Simulation summary

silicon diselenide (I-42d)
functional: r²SCAN
isotropic average of the lattice thermal conductivity tensor at 300 K: 6.708 W/(m K)
phonon thermal conductivity perpendicular to the c-axis at 300 K: 6.114 W/(m K)
κ_L,c(300 K): 7.897 W/(m K)
lattice thermal conductivity (κ_xx + κ_yy + κ_zz)/3 at 300 K with one isotope per element: 7.031 W/(m K)

8H-zinc sulfide
functional: PET-OMAD-S (machine-learned potential)
isotropic average of the lattice thermal conductivity tensor at 300 K: 30.36 W/(m K)
phonon thermal conductivity perpendicular to the c-axis at 300 K: 32.26 W/(m K)
κ_L,c(300 K): 26.56 W/(m K)
lattice thermal conductivity (κ_xx + κ_yy + κ_zz)/3 at 300 K with one isotope per element: 33.96 W/(m K)
experimental value: ZnS (F-43m): thermal conductivity = 27 W/(m K) (300 K), thermal conductivity = 27.2 W/(m K) (298 K, multispectral-grade CVD); ZnS (wurtzite, P63mc): thermal conductivity = 27 W/(m K) (in the basal plane)

cubic boron arsenide
functional: PET-OMat-S (machine-learned potential)
isotropic average of the lattice thermal conductivity tensor at 300 K: 1023 W/(m K)
lattice thermal conductivity (κ_xx + κ_yy + κ_zz)/3 at 300 K with one isotope per element: 1156 W/(m K)
experimental value: thermal conductivity = 1300 W/(m K) (zincblende, single crystal, 298 K, nearly defect-free)

Mg4ZnO5 (I4/m), +0.5% biaxial strain in the (100) plane
functional: PET-MAD-S 1.6 (machine-learned potential)
isotropic average of the lattice thermal conductivity tensor at 300 K: 14.79 W/(m K)
phonon thermal conductivity perpendicular to the c-axis at 300 K: 14.04 W/(m K)
κ_L,c(300 K): 16.30 W/(m K)
lattice thermal conductivity (κ_xx + κ_yy + κ_zz)/3 at 300 K with one isotope per element: 15.21 W/(m K)

antifluorite Na2Se (Fm-3m)
functional: GGA-PBEsol
isotropic average of the lattice thermal conductivity tensor at 300 K: 4.540 W/(m K)
lattice thermal conductivity (κ_xx + κ_yy + κ_zz)/3 at 300 K with one isotope per element: 4.591 W/(m K)

zircon-type hafnium silicate
functional: GGA-PBEsol
isotropic average of the lattice thermal conductivity tensor at 300 K: 19.81 W/(m K)
phonon thermal conductivity perpendicular to the c-axis at 300 K: 19.33 W/(m K)
κ_L,c(300 K): 20.76 W/(m K)
lattice thermal conductivity (κ_xx + κ_yy + κ_zz)/3 at 300 K with one isotope per element: 19.93 W/(m K)
experimental value: thermal conductivity = 11 W/(m K) (polycrystal, 295 K), thermal conductivity = 13.3 W/(m K) (polycrystal, 97.6% dense, 303 K, laser flash and hot disk)

indium aluminum arsenide InAl3As4 (P-43m), +0.8% uniaxial strain parallel to [001]
functional: PET-MAD-S 1.6 (machine-learned potential)
isotropic average of the lattice thermal conductivity tensor at 300 K: 27.79 W/(m K)
phonon thermal conductivity perpendicular to the c-axis at 300 K: 27.79 W/(m K)
κ_L,c(300 K): 27.78 W/(m K)
lattice thermal conductivity (κ_xx + κ_yy + κ_zz)/3 at 300 K with one isotope per element: 27.86 W/(m K)

chalcopyrite ZnSiAs2 (I-42d), at 6 GPa
functional: PET-MAD-S 1.6 (machine-learned potential)
isotropic average of the lattice thermal conductivity tensor at 300 K: 31.02 W/(m K)
phonon thermal conductivity perpendicular to the c-axis at 300 K: 31.81 W/(m K)
κ_L,c(300 K): 29.44 W/(m K)
lattice thermal conductivity (κ_xx + κ_yy + κ_zz)/3 at 300 K with one isotope per element: 32.33 W/(m K)
experimental value: ZnSiAs2 (I-42d) at ambient pressure: thermal conductivity = 14 W/(m K) (298 K), thermal conductivity = 0.14 W/(cm K), or 14 W/(m K) (300 K)

ZnAlPS (R3m)
functional: GGA-PBEsol
remark: doubtful
isotropic average of the lattice thermal conductivity tensor at 300 K: 21.59 W/(m K)
κ_L,c(300 K): 19.95 W/(m K)
lattice thermal conductivity (κ_xx + κ_yy + κ_zz)/3 at 300 K with one isotope per element: 22.39 W/(m K)

rubidium lithium zinc oxide RbLiZnO2 (P3m1)
functional: r²SCAN
isotropic average of the lattice thermal conductivity tensor at 300 K: 5.430 W/(m K)
phonon thermal conductivity perpendicular to the c-axis at 300 K: 5.971 W/(m K)
κ_L,c(300 K): 4.348 W/(m K)
lattice thermal conductivity (κ_xx + κ_yy + κ_zz)/3 at 300 K with one isotope per element: 5.504 W/(m K)

gallium aluminum nitride GaAl3N4 (P3m1)
functional: PET-MAD-S 1.6 (machine-learned potential)
isotropic average of the lattice thermal conductivity tensor at 300 K: 142.7 W/(m K)
phonon thermal conductivity perpendicular to the c-axis at 300 K: 173.4 W/(m K)
κ_L,c(300 K): 81.48 W/(m K)
lattice thermal conductivity (κ_xx + κ_yy + κ_zz)/3 at 300 K with one isotope per element: 147.9 W/(m K)

CdAl4As4S (R3m), (0001) plane strained biaxially by +0.75%
functional: PET-MAD-S 1.6 (machine-learned potential)
isotropic average of the lattice thermal conductivity tensor at 300 K: 19.83 W/(m K)
phonon thermal conductivity perpendicular to the c-axis at 300 K: 25.79 W/(m K)
lattice thermal conductivity (κ_xx + κ_yy + κ_zz)/3 at 300 K with one isotope per element: 20.11 W/(m K)

ScInN2 (R-3m), at 2 GPa
functional: PET-MAD-S 1.6 (machine-learned potential)
isotropic average of the lattice thermal conductivity tensor at 300 K: 17.19 W/(m K)
phonon thermal conductivity perpendicular to the c-axis at 300 K: 18.76 W/(m K)
κ_L,c(300 K): 14.05 W/(m K)
lattice thermal conductivity (κ_xx + κ_yy + κ_zz)/3 at 300 K with one isotope per element: 17.21 W/(m K)

strontium zinc phosphide SrZn2P2 (P-3m1), at a pressure of 6 GPa
functional: PET-MAD-S 1.6 (machine-learned potential)
isotropic average of the lattice thermal conductivity tensor at 300 K: 14.87 W/(m K)
phonon thermal conductivity perpendicular to the c-axis at 300 K: 16.55 W/(m K)
κ_L,c(300 K): 11.53 W/(m K)
lattice thermal conductivity (κ_xx + κ_yy + κ_zz)/3 at 300 K with one isotope per element: 16.28 W/(m K)

calcium peroxide (C2/c), (001) plane strained biaxially by -1.5%
functional: PET-OMat-S (machine-learned potential)
isotropic average of the lattice thermal conductivity tensor at 300 K: 10.54 W/(m K)
lattice thermal conductivity (κ_xx + κ_yy + κ_zz)/3 at 300 K with one isotope per element: 10.69 W/(m K)

barium strontium oxide BaSr3O4 (Pm-3m)
functional: PET-MAD-S 1.6 (machine-learned potential)
isotropic average of the lattice thermal conductivity tensor at 300 K: 4.093 W/(m K)
lattice thermal conductivity (κ_xx + κ_yy + κ_zz)/3 at 300 K with one isotope per element: 4.099 W/(m K)

B3N2P (I-4m2), (110) plane strained biaxially by +0.75%
functional: GGA-PBEsol
remark: doubtful
isotropic average of the lattice thermal conductivity tensor at 300 K: 176.2 W/(m K)
phonon thermal conductivity perpendicular to the c-axis at 300 K: 198.6 W/(m K)
lattice thermal conductivity (κ_xx + κ_yy + κ_zz)/3 at 300 K with one isotope per element: 192.8 W/(m K)

platinum cadmium oxide Pt3CdO6 (Cmmm)
functional: PET-OMat-S+D3(BJ) (machine-learned potential)
isotropic average of the lattice thermal conductivity tensor at 300 K: 39.35 W/(m K)
lattice thermal conductivity (κ_xx + κ_yy + κ_zz)/3 at 300 K with one isotope per element: 40.50 W/(m K)

GeSi5N8 (F-43m)
functional: PET-OMat-S (machine-learned potential)
isotropic average of the lattice thermal conductivity tensor at 300 K: 65.41 W/(m K)
lattice thermal conductivity (κ_xx + κ_yy + κ_zz)/3 at 300 K with one isotope per element: 69.84 W/(m K)

AlTaO4 (I41md)
functional: GGA-PBEsol
remark: doubtful
isotropic average of the lattice thermal conductivity tensor at 300 K: 9.569 W/(m K)
phonon thermal conductivity perpendicular to the c-axis at 300 K: 9.508 W/(m K)
lattice thermal conductivity (κ_xx + κ_yy + κ_zz)/3 at 300 K with one isotope per element: 9.574 W/(m K)
experimental value: AlTaO4 (C2/m): thermal conductivity = 3.9 W/(m K) (polycrystal, 94.5% dense, 298 K, laser flash with DSC heat capacity)

ScGaAl2N4 (Cmmm), at 12 GPa
functional: PET-OMat-S (machine-learned potential)
isotropic average of the lattice thermal conductivity tensor at 300 K: 18.49 W/(m K)
lattice thermal conductivity (κ_xx + κ_yy + κ_zz)/3 at 300 K with one isotope per element: 18.63 W/(m K)

wurtzite magnesium telluride
functional: PET-OMat-S+D3(BJ) (machine-learned potential)
isotropic average of the lattice thermal conductivity tensor at 300 K: 7.844 W/(m K)
phonon thermal conductivity perpendicular to the c-axis at 300 K: 7.285 W/(m K)
κ_L,c(300 K): 8.961 W/(m K)
lattice thermal conductivity (κ_xx + κ_yy + κ_zz)/3 at 300 K with one isotope per element: 8.083 W/(m K)

ε-indium monoselenide (P-6m2), at a pressure of 6 GPa
functional: r2SCAN+D3(BJ)
remark: doubtful: two programs disagree under rev-vdW-DF2
isotropic average of the lattice thermal conductivity tensor at 300 K: 6.835 W/(m K)
phonon thermal conductivity perpendicular to the c-axis at 300 K: 7.699 W/(m K)
lattice thermal conductivity (κ_xx + κ_yy + κ_zz)/3 at 300 K with one isotope per element: 6.955 W/(m K)
experimental value: InSe (γ, R3m) at ambient pressure: thermal conductivity = 1.74 W/(m K) (along c), thermal conductivity = 8.5 W/(m K) (in the basal plane)

AlB2As3 (I-4m2)
functional: PET-OMAD-S (machine-learned potential)
isotropic average of the lattice thermal conductivity tensor at 300 K: 81.11 W/(m K)
phonon thermal conductivity perpendicular to the c-axis at 300 K: 96.89 W/(m K)
lattice thermal conductivity (κ_xx + κ_yy + κ_zz)/3 at 300 K with one isotope per element: 82.48 W/(m K)

copper tin telluride Cu2SnTe3 (Imm2)
functional: PET-MAD-S 1.6 (machine-learned potential)
isotropic average of the lattice thermal conductivity tensor at 300 K: 7.053 W/(m K)
lattice thermal conductivity (κ_xx + κ_yy + κ_zz)/3 at 300 K with one isotope per element: 7.194 W/(m K)
experimental value: Cu2SnTe3 (phase not stated): thermal conductivity = 14.4 W/(m K) (sample with excess Te)

stannite Cu2CdSiTe4 (I-42m)
functional: PET-OMat-S (machine-learned potential)
isotropic average of the lattice thermal conductivity tensor at 300 K: 3.314 W/(m K)
phonon thermal conductivity perpendicular to the c-axis at 300 K: 3.544 W/(m K)
κ_L,c(300 K): 2.856 W/(m K)
lattice thermal conductivity (κ_xx + κ_yy + κ_zz)/3 at 300 K with one isotope per element: 3.366 W/(m K)

Ga3AsSb2 (Pmm2)
functional: PET-OMat-S+D3(BJ) (machine-learned potential)
isotropic average of the lattice thermal conductivity tensor at 300 K: 13.60 W/(m K)
lattice thermal conductivity (κ_xx + κ_yy + κ_zz)/3 at 300 K with one isotope per element: 13.79 W/(m K)

C (Fd-3m), -1.2% uniaxial strain along [111]
functional: PET-OMat-S (machine-learned potential)
isotropic average of the lattice thermal conductivity tensor at 300 K: 2347 W/(m K)
phonon thermal conductivity perpendicular to the c-axis at 300 K: 2321 W/(m K)
κ_L,c(300 K): 2397 W/(m K)
lattice thermal conductivity (κ_xx + κ_yy + κ_zz)/3 at 300 K with one isotope per element: 3301 W/(m K)
experimental value: unstrained C (Fd-3m): thermal conductivity = 2200 W/(m K) (300 K); unstrained C (diamond, Fd-3m): thermal conductivity = 19.5 W/(cm K) (polycrystal, 298 K, CVD, 0.5 mm thick, 30 um grains, steady-state heat flow), thermal conductivity = 2000 W/(m K) (type I)

Ti3GeO8 (C222)
functional: r²SCAN
isotropic average of the lattice thermal conductivity tensor at 300 K: 13.40 W/(m K)
lattice thermal conductivity (κ_xx + κ_yy + κ_zz)/3 at 300 K with one isotope per element: 13.50 W/(m K)

potassium sodium zinc arsenide KNaZn2As2 (P-3m1)
functional: r²SCAN
isotropic average of the lattice thermal conductivity tensor at 300 K: 3.206 W/(m K)
phonon thermal conductivity perpendicular to the c-axis at 300 K: 4.320 W/(m K)
κ_L,c(300 K): 0.979 W/(m K)
lattice thermal conductivity (κ_xx + κ_yy + κ_zz)/3 at 300 K with one isotope per element: 3.248 W/(m K)

magnesium zinc oxide MgZn2O3 (I-4m2)
functional: r²SCAN
isotropic average of the lattice thermal conductivity tensor at 300 K: 32.79 W/(m K)
phonon thermal conductivity perpendicular to the c-axis at 300 K: 36.71 W/(m K)
lattice thermal conductivity (κ_xx + κ_yy + κ_zz)/3 at 300 K with one isotope per element: 35.44 W/(m K)

aluminum gallium antimonide AlGaSb2 (R3m), 2/2 SL
functional: r²SCAN
isotropic average of the lattice thermal conductivity tensor at 300 K: 35.75 W/(m K)
phonon thermal conductivity perpendicular to the c-axis at 300 K: 38.88 W/(m K)
κ_L,c(300 K): 29.49 W/(m K)
lattice thermal conductivity (κ_xx + κ_yy + κ_zz)/3 at 300 K with one isotope per element: 36.50 W/(m K)